DFT results

## Ag2CdGeS4 (Pmn21)
DFT (PBEsol) results
formation energy per atom: -0.35 eV atom⁻¹

## Ti3Sn (Pm-3n)
HSE06 hybrid DFT results
average DOS within approximately ±0.4 eV of the Fermi level: 1.173 states/eV per atom

## skippenite (Bi2Se2Te) (R-3m)
rVV10 results
calculated largest energy gap near the Fermi level: 0.455 eV
calculated HOMO-LUMO energy gap ΔEHL: 0.455 eV
experiment: Bi2Se2Te (alloy, R-3m): band gap 0.25 eV (ARPES at 10-80 K)

## Rb2HfClBr5 (I4mm), S substituting for Br (5-fold site), 1 in 20
DFT (PBEsol) results
net spin magnetic moment per cell: 1 μB
max. atomic spin moment ms: 0.496 μB

## Mn3Ni (I4/mmm), (100) surface, d_slab = 5.2 Å
DFT (PBEsol) results
remark: doubtful
surface energy σ: 3.15 J/m2

## W6IrCo (Pm-3), Ir_W×, 32-atom supercell, referenced to the pure elements
DFT (PBEsol) results
formation energy E_f: -0.31 eV

## MnRh2TeO8 (P2/m), neutral O vacancy (next to 1 Mn, 1 Rh and 1 Te), 24-atom cell
DFT (PBEsol) results
average DOS within approximately ±0.4 eV of the Fermi level: 0.442 states/eV per atom
degree of spin polarisation around EF: 18.26 %
net spin magnetic moment per cell: 4.58 μB
max. atomic spin moment ms: 2.829 μB

## NbPd2 (Immm), Mn_Nb, 1-in-9 replacement
DFT (PBEsol) results
average DOS within approximately ±0.4 eV of the Fermi level: 0.641 states/eV per atom
degree of spin polarisation around EF: -1.48 %
net spin magnetic moment per cell: 2.386 μB
max. atomic spin moment ms: 3.152 μB

## LaYPd2In4 (Amm2)
r2SCAN meta-GGA results
average DOS within approximately ±0.2 eV of the Fermi level: 0.570 states/eV per atom

## Ca2Cu3 (P-3m1), (11-20) surface, d_slab = 8.2 Å
DFT-LDA results
remark: doubtful: it includes the strain energy of another functional's geometry
surface energy σ: 0.97 J/m2

## NaLiMgCoF6 (R3)
HSE06 hybrid DFT results
θD from elastic constants: 491.7 K

## Ba2LaRhO6 (Fm-3m), S substituting for O, 1 in 18
r2SCAN meta-GGA results
mean nearest-neighbor distance dNN of the dopant site: 2.239 Å
lattice volume change on a per-atom basis: 4.353 %